Computed values

When ScGa2As2Te2 (space group P-3m1) is calculated with r2SCAN+rVV10, the magnetic moment is 0.00 μB per atom. We ran r2SCAN on Pt8Zn6Te (space group P4/mmm) and found that its magnetic moment is 0.00 μB per atom. We ran HSE06 on Zn2CuNiMg2 (space group C2/m, monoclinic) and found that its magnetic moment is 0.00 μB per atom. When Fe3Al2Si3 (space group P-1) is calculated with r2SCAN+rVV10, the magnetic moment is 0.00 μB per atom. When CuB2O4 (space group I-42d) is calculated with r2SCAN+U (remark: the magnetic order is undecided), the magnetic moment is 0.10 μB per atom. We ran PBE0 on Ca24Mg7PtO32 (space group C2/m) and found that its magnetic moment is 0.00 μB per atom. We ran r2SCAN on fct PtCo and found that its magnetic moment is 1.23 μB per atom. When PtCo (P4/mmm) is measured, the net moment is 1.2 μB/atom. We ran r2SCAN on Ga4Ni6Y (space group P-6m2, hexagonal) and found that its magnetic moment is 0.00 μB per atom.